- chalcopyrite AgInTe2, +0.75% [110] uniaxial strain: r²SCAN lowest optical phonon at the zone centre (negative if imaginary) 29.09 cm⁻¹
- BaZrSe3 (Cmmm): r²SCAN lowest optical phonon at the zone centre (negative if imaginary) 10.24 cm⁻¹
- CdZn4S2Te3 (R3m, rhombohedral): SevenNet-l3i5 (machine-learned potential) lowest optical phonon at the zone centre (negative if imaginary) 27.12 cm⁻¹
- CaInO2Br (C2/m, monoclinic): MACE-MPA-0 (machine-learned potential) lowest optical phonon at the zone centre (negative if imaginary) 52.66 cm⁻¹
- intermetallic AgTaWMo (Pmmm, orthorhombic): PET-MAD-S 1.6 (machine-learned potential) lowest optical phonon at the zone centre (negative if imaginary) 97.11 cm⁻¹
- GaPOS3 (P1): PBEsol lowest optical phonon at the zone centre (negative if imaginary) 88.06 cm⁻¹, mean electronic relative permittivity 4.995, long-wavelength refractive index (mean over directions) 2.235
- LaVO4 (lanthanum vanadium oxide) (I41/a, tetragonal): PBEsol lowest optical phonon at the zone centre (negative if imaginary) 104.2 cm⁻¹
- spinel ZnGa2O4 (Fd-3m, cubic), -1.5% [111] uniaxial strain, lateral dimensions fixed: r²SCAN lowest optical phonon at the zone centre (negative if imaginary) 132.4 cm⁻¹, mean electronic relative permittivity 3.818, long-wavelength refractive index (mean over directions) 1.954, birefringence (extraordinary less ordinary index) -0.011; vs measured: unstrained ZnGa2O4 (Fd-3m): electronic permittivity = 3.78 (single crystal, infrared ellipsometry); unstrained ZnGa2O4 (spinel, Fd-3m): refractive index = 1.936 (single crystal, at 800 nm, ellipsometry)
- intermetallic ZrPt8 (I4/mmm, tetragonal), fixed WPt8 cell: r²SCAN lowest optical phonon at the zone centre (negative if imaginary) 95.64 cm⁻¹
- SrCd2PbTeSe3 (Pm, monoclinic): PBEsol lowest optical phonon at the zone centre (negative if imaginary) 32.21 cm⁻¹, mean electronic relative permittivity 8.376, long-wavelength refractive index (mean over directions) 2.894
- intermetallic Hf2Au3Zn (P4mm, tetragonal): MACE-MPA-0 (machine-learned potential) lowest optical phonon at the zone centre (negative if imaginary) 51.27 cm⁻¹
- CaMnRhP2 (calcium manganese rhodium phosphide) (I-4m2, tetragonal): LDA lowest optical phonon at the zone centre (negative if imaginary) 192.0 cm⁻¹
- K3TaS2Se2 (Fmm2, orthorhombic), fixed Rb3TaS2Se2 cell: PBEsol lowest optical phonon at the zone centre (negative if imaginary) 41.49 cm⁻¹, mean electronic relative permittivity 3.788, long-wavelength refractive index (mean over directions) 1.946
- intermetallic Co2Pt2Al (C2/m, monoclinic): EAM (force field) lowest optical phonon at the zone centre (negative if imaginary) 99.96 cm⁻¹
- intermetallic TaWNbRu (F-43m, cubic): LDA lowest optical phonon at the zone centre (negative if imaginary) 148.8 cm⁻¹
- CsPbInCl6 (cesium lead indium chloride) (P312, trigonal), -0.8% [11-20] uniaxial strain: MACE-MPA-0 (machine-learned potential) lowest optical phonon at the zone centre (negative if imaginary) 27.70 cm⁻¹
- HfTiZrPd (P4mm): PBEsol lowest optical phonon at the zone centre (negative if imaginary) 104.4 cm⁻¹, resistivity from phonons at 300 K (in the basal plane) 33.70 μΩ cm, resistivity from phonons at 300 K (along c) 47.44 μΩ cm, electron-phonon coupling constant λ 0.510, electrons' mean free path at 300 K 3.420 nm
- intermetallic BaMg3La2 (P4/mmm, tetragonal), -1.5% [110] uniaxial strain: r²SCAN lowest optical phonon at the zone centre (negative if imaginary) 57.23 cm⁻¹
- HfZrAsP (P63mc, hexagonal): PBEsol lowest optical phonon at the zone centre (negative if imaginary) 86.06 cm⁻¹, resistivity from phonons at 300 K (in the basal plane) 20.11 μΩ cm, resistivity from phonons at 300 K (along c) 28.97 μΩ cm, electron-phonon coupling constant λ 0.151, electrons' mean free path at 300 K 14.93 nm
- AgIn3As2S2 (P-4m2, tetragonal): HSE06 lowest optical phonon at the zone centre (negative if imaginary) 40.29 cm⁻¹
- V3CuN (vanadium copper nitride) (Pm-3m, cubic): PBEsol lowest optical phonon at the zone centre (negative if imaginary) 176.7 cm⁻¹
- WNiCu2 (P4mm): PBEsol lowest optical phonon at the zone centre (negative if imaginary) 121.0 cm⁻¹
- Cu2CdSiS2Se2 (Fmm2, orthorhombic), under an applied pressure of 2 GPa: r²SCAN lowest optical phonon at the zone centre (negative if imaginary) 47.37 cm⁻¹
- Hf2ZrS6 (hafnium zirconium sulfide) (Cm, monoclinic), +2% [100] uniaxial strain, lateral dimensions fixed: PBEsol lowest optical phonon at the zone centre (negative if imaginary) 59.14 cm⁻¹
- intermetallic BaPt3Cu2 (P6/mmm, hexagonal): PBEsol lowest optical phonon at the zone centre (negative if imaginary) 71.81 cm⁻¹
- intermetallic HfAg5 (P4/mmm, tetragonal): HSE06 lowest optical phonon at the zone centre (negative if imaginary) 50.19 cm⁻¹
- V3S5Se (Cm): rVV10 lowest optical phonon at the zone centre (negative if imaginary) 84.18 cm⁻¹
- Cu3BS4 (I-42m): MACE-MPA-0 (machine-learned potential) lowest optical phonon at the zone centre (negative if imaginary) 90.79 cm⁻¹
- MgCdHgMnO4 (Cm, monoclinic): PET-OMat-S (machine-learned potential) (remark: not the ground state) lowest optical phonon at the zone centre (negative if imaginary) 37.09 cm⁻¹
- intermetallic PdAu4Sn (C2/m, monoclinic), +1.5% isotropic strain within the (010) plane: PBEsol lowest optical phonon at the zone centre (negative if imaginary) 44.53 cm⁻¹
- intermetallic IrAl5 (Pmmm, orthorhombic), +1.6% isotropic strain within the (010) plane: PBEsol lowest optical phonon at the zone centre (negative if imaginary) 110.1 cm⁻¹
- SrAl2Sb2 (R-3m): PET-OMat-S (machine-learned potential) lowest optical phonon at the zone centre (negative if imaginary) 65.59 cm⁻¹